DFT results

We ran HSE06 on a slab model of the (010) surface of CdAs (~8 Å thick, outermost As replaced by Bi) and found that its computed bandgap energy is 0.71 eV. We ran HSE06 on SnSi4Ge11 (space group Pm) and found that its computed bandgap energy is 0.66 eV. When the (010) surface of HfZrO$_4$ (space group Pc) (film 15.1 angstroms in thickness) is calculated with SCAN, the computed bandgap energy is 3.92 eV. When a sheet of SnPt3S8 (space group P-3m1) (1 layer) is calculated with PBE+D3(BJ), the computed bandgap energy is 1.32 eV. When the (110) surface of CdSiBi$_2$ (space group I-42d) (film 4.6 angstroms in thickness) is calculated with PBE, the computed bandgap energy is 0.42 eV. Measurements on Zn3CdSe4 (alloy, F-43m) find a band gap of 2.46 eV (film, 15 K, photoluminescence). We ran HSE06 on Zn$_3$CdSe$_4$ (space group P-43m) and found that its computed bandgap energy is 1.97 eV. In experiments on AlN (F-43m), the band gap is 5.34 eV (zincblende). When AlN (space group F-43m) is calculated with PBE0, the computed bandgap energy is 5.26 eV. When chalcopyrite CaGeN$_2$ is calculated with PBEsol+D3(BJ), the computed bandgap energy is 2.80 eV. We ran HSEsol on the (11-20) surface of Cd$_2$SSe (space group P3m1) (film 6.4 angstroms in thickness) and found that its computed bandgap energy is 2.71 eV. When an atomically thin sheet of PdPtTeSeS$_2$ is calculated with HSE06@PBE, the computed bandgap energy is 2.00 eV. We ran HSE06@PBE on a slab model of the (11-20) surface of GaAlN$_2$ (ca. 8 Å thick) and found that its computed bandgap energy is 3.43 eV. We ran PBE0 on Sr$_2$ZrTiO$_6$ (space group Fm-3m) and found that its computed bandgap energy is 4.72 eV. We ran r²SCAN on ZrHfSi$_2$ (space group P2$_1$/m) and found that its computed bandgap energy is 0.00 eV. We ran PBE on the (11-20) surface of NiCuAl3 (space group P3m1) (6.2 Å film) and found that its computed bandgap energy is 0.00 eV. We ran HSE06 on BeZn$_3$S$_4$ (space group P-43m) and found that its computed bandgap energy is 3.90 eV. When petedunnite (CaZnSi$_2$O$_6$) (space group C2/c) is calculated with HSEsol, the computed bandgap energy is 6.03 eV.